DFT results

formula	symmetry	functional	remark	result	measured
KOH·2H$_{2}$O	I4mm, tetragonal	r2SCAN+rVV10	-	mass density 1.97 g cm⁻³; E$_{hull}$ (compound itself excluded from the hull) 20 meV per atom; E$_{coh}$ per atom 3.59 eV per atom	-
FeOCl-type INZr	-	DFT-HSE06	-	calculated min. direct gap 2.19 eV; calculated E$_{g}$ (with SOC) 2.03 eV	-
CsK2Al3F12	Amm2	the learned potential PET-MAD, at its own relaxed structure and not DFT's	-	V$_{atom}$ (MLIP) 14.43 Å3/atom; formation energy predicted by a machine-learning potential -3.615 eV per atom; energy above competing phases from a machine-learned potential 15 meV per atom	-
CsO$_{6}$OsTe	P2/c, monoclinic	r2SCAN+rVV10	-	atomic volume 14.6 Å3/atom	-
CuRhTe	P4/nmm, tetragonal	r2SCAN+rVV10	-	G 20 GPa; Young modulus 57 GPa	-
CrCu$_{2}$O$_{4}$	I4$_{1}$/amd, tetragonal	DFT-PBE	-	mass density 4.16 g cm⁻³; E$_{hull}$ (compound itself excluded from the hull) 22 meV per atom; E$_{coh}$ per atom 4.56 eV per atom	-
BaCdGe	P6$_{3}$/mmc, hexagonal	DFT-r2SCAN	-	atomic volume 30.6 Å3/atom	volume = 29.99 Å³/atom (diffraction)
CaCu5-type Fe$_{5}$Y	-	DFT-r2SCAN	-	net spin moment 2.03 μ_B/atom	-
NaBaAu	P-62m	DFT-PBE	-	mass density 6.06 g cm⁻³; E$_{hull}$ (compound itself excluded from the hull) -7 meV per atom; E$_{coh}$ per atom 2.51 eV per atom; N(E$_{F}$) 0.49 per eV per atom	-
Na3Co2AlO6	C2/m	DFT-r2SCAN	-	atomic volume 9.3 Å3/atom	-
Ge$_{5}$La$_{2}$Pd$_{3}$	Ibam, orthorhombic	DFT-r2SCAN	-	atomic volume 19.6 Å3/atom	-
BaCa$_{3}$Se$_{4}$	Pm$\bar{3}$m, cubic	DFT-r2SCAN	the crystal is unstable	energy to release solid Se 4.38 eV per Se atom	-
O	P3$_{1}$21, trigonal	r2SCAN+D4	-	net spin moment 0.00 μ_B/atom	-
F$_{6}$Ni$_{2}$Pd	P4$_{2}$/mnm, tetragonal	a study of an altermagnet's splitting in HSE06 (with r2SCAN+U's k-mesh correction)	from a coarse k-mesh	average altermagnetic spin splitting (HSE06) 0.026 eV	-
CrF$_{4}$V	C2/m, monoclinic	r2SCAN+rVV10	-	largest atom-resolved magnetic moment 3.09 μ_B; J$_{s}$ 0.00 T; energy advantage of parallel spin alignment over the best alternative arrangement -4 meV per magnetic atom	-
Ba$_{5}$H$_{2}$O$_{10}$	P1, triclinic	DFT-r2SCAN	-	compression modulus 64 GPa	-
Ca$_{2}$CdCl$_{6}$	C2/c, monoclinic	r2SCAN+rVV10	-	calculated band-gap energy 4.34 eV	-
PtPuZn	Imma, orthorhombic	DFT-PBE	-	atomic volume 18.9 Å3/atom	-
Ag$_{4}$MgSnTe$_{4}$	P4mm, tetragonal	HSEsol	-	calculated band-gap energy 0.00 eV	-
Mg2Co3Si	R-3m	DFT-r2SCAN	-	atomic volume 13.2 Å3/atom	-
CdGeNa$_{2}$O$_{4}$	I$\bar{4}$2m, tetragonal	DFT-r2SCAN	-	ΔE$_{f}$ -1.74 eV per atom	-
AlMn$_{2}$Rh$_{4}$Sn	P4/mmm, tetragonal	DFT-r2SCAN	-	mass density 9.61 g cm⁻³; E$_{hull}$ (compound itself excluded from the hull) -12 meV per atom; E$_{coh}$ per atom 5.12 eV per atom; N(E$_{F}$) 0.15 per eV per atom	-
BaSc(BO3)(CO3)	P21/m	DFT-r2SCAN	-	compression modulus 85 GPa	-
Ba$_{2}$Fe$_{5}$O$_{10}$	R3, rhombohedral	the learned potential PET-OMATPES, at its own relaxed structure and not DFT's	-	MLIP-relaxed volume 13.43 Å3/atom; ML-potential energy of formation for structures optimised with the same potential -1.763 eV per atom; MLIP energy above competing phases (MLIP-relaxed structures) 184 meV per atom	-